First-principles data

| Compound | Symmetry | measured | Method | Atomic volume [Å^3/atom] |
|---|---|---|---|---|
| TiIrSi2 | Pmc2_1, #26 | - | PBEsol | 14.0 |
| TaNbP2 | Cm, #8 | - | PBE | 15.9 |
| Ga4Al2As3P3 | P1, #1 | - | r2SCAN | 21.5 |
| MoSi2-type Au2Al | - | - | PET-OMAD-S (machine-learned potential) | 16.1 |
| ScAl3N4 | P3m1, #156 | - | r2SCAN | 11.4 |
| PdPt3Ge4 | Pm, #6 | - | PBEsol | 16.1 |
| V4Sn3GeH4 | P-6m2, #187 | - | PBE | 12.3 |
| rock-salt CsH | Fm-3m, #225 | volume 32.40 Å³/atom (diffraction) | PBE+D3 | 32.1 |
| beta-HgS | - | volume 25.05 Å³/atom (diffraction) | PBEsol | 25.6 |
| YTh3 | Pm-3m, #221 | - | PBEsol | 30.5 |
| MoSTe | R3m, #160 | - | PBE+D3(BJ) | 20.4 |
| HfVSi4 | Pm, #6 | - | PBE | 14.8 |
| Mg4ZnS5 | C2/m, #12 | - | PET-MAD-S 1.6 (machine-learned potential) | 17.4 |
| Ti3AlN4 | P3m1, #156 | - | PBEsol | 11.5 |
| AlBP2 | Cm | - | PBEsol | 15.7 |
| MgZnO2 | C2/m | - | rigid-ion Morse (force field) | 9.3 |